Compound	Symmetry	System	Functional	Remark	Result	experiment
BaB2PbO6	R-3	-	HISS	-	theoretical direct gap Eg,dir 5.384 eV	-
MgZrTeO6	P312	(11-20) in-plane biaxial strain of +1%	DFT-LDA	-	theoretical direct gap Eg,dir 2.468 eV	-
HgIn4Sb4S	R3m	uniaxially strained by +1% along [1-100]	HSE12	-	theoretical direct gap Eg,dir 0.369 eV; E(ε) − E(0) 0.467 meV atom⁻¹; σ (uniaxial, tension positive) 0.420 GPa	-
ScCu2GaO4	P-3m1	at 4 GPa	AM05	-	theoretical direct gap Eg,dir 1.657 eV	-
ordered Sn0.5Ge0.5Se2	C2/m	(100) in-plane biaxial strain of -1.5%	N12-SX	-	theoretical direct gap Eg,dir 0.974 eV	-
Ca2BiNbO6	R-3	-	WC	-	theoretical direct gap Eg,dir 2.058 eV	-
BaCaPBr	R3m	-	AM05	-	theoretical direct gap Eg,dir 1.668 eV	-
ordered W0.75Mo0.25Se2	P-6m2	(0001) in-plane biaxial strain of +2.4%	HSE06 hybrid DFT	-	theoretical direct gap Eg,dir 1.352 eV	-
GeBi4Te7	P-3m1	-	GW (G₀W₀@PBEsol)	-	theoretical direct gap Eg,dir 0.782 eV	band gap 0.21 eV (powder, temperature dependence of resistivity in the intrinsic region)
BaVPO6	P312	fixed BaVAsO6 cell	MS1	-	theoretical direct gap Eg,dir 1.667 eV	-
ordered Hg0.2Zn0.8S	I-4	+1.6% biaxial strain in (001), no Poisson relaxation	HSE06 hybrid DFT	-	theoretical direct gap Eg,dir 2.426 eV	-
ordered Sc0.5In0.5N	R-3m	(0001) in-plane biaxial strain of +1.6%	r2SCAN meta-GGA	-	theoretical direct gap Eg,dir 2.709 eV	-
PSe2S3F	P1	-	BEEF-vdW	doubtful: it relaxed to a cell whose proportions differ from the given one's by over 8%	theoretical direct gap Eg,dir 1.640 eV	-
rutile-type CaBr2	P42/mnm	-	DD-r²SCANH	-	theoretical direct gap Eg,dir 7.206 eV	-
tetragonal ZrO2	-	uniaxially strained by +3% along [100]	HSE12	-	theoretical direct gap Eg,dir 6.155 eV	ZrO2 (tetragonal, P42/nmc): smallest direct gap 5.87 eV (film, nanostructure, 5 nm layers in Al2O3 nanolaminate, Al2O3 absorption subtracted, optical transmission and reflection)
SeO2	P212121	-	DD-PBE0	-	theoretical direct gap Eg,dir 5.657 eV	-